Crystal; Symmetry; System; Method; Remark; Result; measured
ScBiMn2O6; R3; -; GGA-PBE; -; "density 6.424 g/cm³; mean distance to the nearest neighbour 2.012 Å; lattice constant a 5.371 Å; lattice constant c 14.27 Å; mean distance from the Mn site to its first shell of neighbours 2.078 Å"; -
NbSi7C4Ge4; P3m1; -; GGA-PBEsol; -; "density 4.447 g/cm³; mean distance to the nearest neighbour 2.078 Å; lattice constant a 3.005 Å; lattice constant c 29.98 Å; mean distance from the Nb site to its 10 nearest neighbours 2.879 Å"; -
Pb2SeTe; P-4m2; -; GGA-PBEsol; -; "density 6.046 g/cm³; mean distance to the nearest neighbour 2.983 Å; lattice constant a 4.959 Å; lattice constant c 6.936 Å; mean distance from the Pb site to its 4 nearest neighbours 3.028 Å"; -
SrSnO3; Imma; under an applied pressure of 2.5 GPa; r2SCAN meta-GGA; -; "density 6.429 g/cm³; mean distance to the nearest neighbour 2.138 Å; shortest distance from Sn to another atom 2.049 Å"; SrSnO3 (orthorhombic, Pnma) at ambient pressure: density = 6.56 g/cm³ (powder, X-ray density)
NaCl-type TlBr; -; -; GGA-PBE; -; "density 6.083 g/cm³; mean distance to the nearest neighbour 3.385 Å; lattice constant a 6.771 Å; mean distance from the Br site to its 6 nearest neighbours 3.385 Å"; "TlBr (CsCl type, Pm-3m): density = 7.56 g/cm³; TlBr (Fm-3m): a = 6.56 Å (film)"
LiCNS; P63mc; -; GGA-PBEsol; -; "density 1.329 g/cm³; mean distance to the nearest neighbour 1.478 Å; lattice constant a 4.166 Å; lattice constant c 10.81 Å; mean distance from the Li site to its first shell of neighbours 1.917 Å"; -
LiAuB2C2; P-3m1; -; GGA-PBEsol; -; "density 6.712 g/cm³; mean distance to the nearest neighbour 1.886 Å; lattice constant a 2.716 Å; lattice constant c 9.666 Å; mean distance from the Au site to its 18 nearest neighbours 3.214 Å"; -
ordered Ta0.5Nb0.5C; P-6m2; -; DFT-LDA; -; "density 9.713 g/cm³; mean distance to the nearest neighbour 2.116 Å; lattice constant a 3.665 Å; lattice constant c 4.379 Å; mean distance from the C site to its 4 nearest neighbours 2.134 Å"; -
antifluorite Li2Te; Fm-3m; -; GGA-PBE; -; "density 3.399 g/cm³; mean distance to the nearest neighbour 2.821 Å; lattice constant a 6.515 Å; mean distance from the Te site to its 8 nearest neighbours 2.821 Å"; density = 3.39 g/cm³ (fluorite, X-ray), a = 6.51 Å (cF12)
Cu4NH; P-43m; ε_biax = -1.2% in the (001) plane; GGA-PBEsol; -; "density 7.043 g/cm³; mean distance to the nearest neighbour 1.655 Å; shortest distance from N to its first shell of neighbours 1.837 Å; longest distance from N to its first shell of neighbours 1.837 Å; strain normal to the (001) plane 2.185 %"; -
L12 TiZn3; Pm-3m; -; GGA-PBEsol; -; "density 7.048 g/cm³; mean distance to the nearest neighbour 2.729 Å; lattice constant a 3.860 Å; mean distance from the Ti site to its 12 nearest neighbours 2.729 Å"; a = 3.958 Å (L1_2 (AuCu3 type))
ordered Cs0.6K0.4Cl; P4/mmm; -; GGA-PBE; -; "density 3.236 g/cm³; mean distance to the nearest neighbour 3.489 Å; lattice constant a 4.056 Å; lattice constant c 20.41 Å; mean distance from the K site to its 8 nearest neighbours 3.429 Å"; -
WN; P63/mmc; -; GGA-PBEsol; -; "density 16.48 g/cm³; mean distance to the nearest neighbour 2.177 Å; lattice constant a 2.826 Å; lattice constant c 5.764 Å; mean distance from the W site to its 6 nearest neighbours 2.177 Å"; WN (hexagonal, P-6m2): density = 15940 kg/m³
ZrN; P63/mmc; -; DFT-LDA; -; "density 7.229 g/cm³; mean distance to the nearest neighbour 2.299 Å; lattice constant a 3.153 Å; lattice constant c 5.614 Å; shortest distance from Zr to another atom 2.299 Å"; ZrN (Fm-3m): density = 7.32 g/cm³ (theoretical density)
β-Si3N4; -; P63/m starting geometry; GGA-PBEsol; -; "density 3.176 g/cm³; mean distance to the nearest neighbour 1.737 Å; lattice constant a 7.628 Å; lattice constant c 2.912 Å; shortest distance from Si to another atom 1.734 Å"; density = 3.1 g/cm³ (β, ceramic, hot-pressed), a = 7.608, c = 2.911 Å (β (hP14))
GeC2O6; C222; -; r2SCAN meta-GGA; -; "density 3.390 g/cm³; mean distance to the nearest neighbour 1.418 Å; lattice constant a 4.440 Å; lattice constant b 8.260 Å; lattice constant c 5.146 Å; mean distance from the C site to its 4 nearest neighbours 1.389 Å"; -
La2RuAlO6; P4/mmm; -; GGA-PBE; -; "density 7.026 g/cm³; mean distance to the nearest neighbour 2.083 Å; lattice constant a 3.901 Å; lattice constant c 7.796 Å; mean distance from the Ru site to its 6 nearest neighbours 1.977 Å"; -
Hf5InN6; C2/m; -; r2SCAN meta-GGA; -; "density 12.91 g/cm³; mean distance to the nearest neighbour 2.255 Å; lattice constant a 5.558 Å; lattice constant b 9.656 Å; lattice constant c 5.554 Å; β of the conventional cell 109.7 °"; -
layered LiTiO2; -; -; GGA-PBEsol; -; "density 4.077 g/cm³; mean distance to the nearest neighbour 2.054 Å; lattice constant a 2.876 Å; lattice constant c 14.80 Å; mean distance from the Ti site to its 6 nearest neighbours 2.038 Å"; LiTiO2 (Fm-3m): density = 3.8 g/cm³ (powder, cubic, disordered Li and Ti)
WIrO4; P-6m2; -; PBE+D3(BJ); -; "density 10.23 g/cm³; mean distance to the nearest neighbour 2.074 Å; lattice constant a 2.885 Å; lattice constant c 9.909 Å; mean distance from the Ir site to its 6 nearest neighbours 2.080 Å"; -
ordered GaTe0.5Se0.5; R3m; -; PBE+D3(BJ); -; "density 5.309 g/cm³; mean distance to the nearest neighbour 2.512 Å; lattice constant a 3.936 Å; lattice constant c 24.19 Å; mean distance from the Ga site to its 4 nearest neighbours 2.547 Å"; -
antiperovskite Mn3PdN; -; -; GGA-PBEsol; not the ground state; "density 8.253 g/cm³; mean distance to the nearest neighbour 2.088 Å; lattice constant a 3.857 Å; mean distance from the Mn site to its 2 nearest neighbours 1.929 Å"; a = 3.979 Å (cubic antiperovskite)
La2CoAlO6; P4/mmm; -; GGA-PBEsol; -; "density 7.112 g/cm³; mean distance to the nearest neighbour 2.038 Å; lattice constant a 3.773 Å; lattice constant c 7.540 Å; mean distance from the Co site to its 6 nearest neighbours 1.886 Å"; -
ReNiPt4Ga2; R-3m; -; GGA-PBEsol; -; "density 16.84 g/cm³; mean distance to the nearest neighbour 2.559 Å; lattice constant a 4.271 Å; lattice constant c 21.81 Å; mean distance from the Ni site to its 8 nearest neighbours 2.583 Å"; -